When AgGaSe2 (P-4m2, no. 115) is calculated with PET-OMAD-S (machine-learned potential), the volume is 24.3 Å^3/atom. In experiments on AgGaSe2 (I-42d), the volume is 24.42 Å³/atom (diffraction).